DFT results

[r²SCAN] calcite-type ScBO3, external pressure of 6 GPa: calculated electronic band gap = 4.9 eV
[HSE] InB2N2P (space group P3m1, #156): calculated electronic band gap = 1.3 eV
[r2SCAN+D3(BJ)] GeGa2Te4 (space group R-3m, #166), external pressure of 1.5 GPa: calculated electronic band gap = 0.0 eV
[GW (G₀W₀@PBE)] orthorhombic GeS (space group Pnma, #62): calculated electronic band gap = 1.7 eV [expt.: band gap = 1.65 eV]
[vdW-DF] LaAlO3 (space group R3m, #160): calculated electronic band gap = 1.5 eV [expt.: LaAlO3 (amorphous): band gap = 5.6 eV]
[optB86b-vdW] PtNi2 (space group Immm, #71), under uniaxial strain of -1% in the [100] direction: calculated electronic band gap = 0.0 eV
[WC] SrMn2O4 (space group C2/c, #15): calculated electronic band gap = 1.8 eV
[mBJ] Na3HfF8 (space group Cmcm, #63): calculated electronic band gap = 0.0 eV
[LDA] InFe3O6 (space group R3, #146), (0001) biaxial strain, ε = +3%: calculated electronic band gap = 0.4 eV
[r²SCAN] CsCl-type CsAu (space group Pm-3m, #221): calculated electronic band gap = 1.3 eV [expt.: optical gap = 2.6 eV (optical absorption)]
[HSE06@PBE] GaAl4Sb5 (space group Imm2, #44), under uniaxial strain of +2% in the [010] direction: calculated electronic band gap = 1.5 eV [expt.: Al0.8Ga0.2Sb (alloy, F-43m): band gap = 1.49 eV (300 K, cast ingot, p-type 8.6e17 to 2.8e18 cm-3, optical)]
[GGA-PBEsol] hexagonal GaN, under biaxial strain of +1.5% in the (0001) plane, other dimensions fixed: calculated electronic band gap = 1.7 eV [expt.: unstrained GaN (2H, P63mc): band gap = 3.4 eV]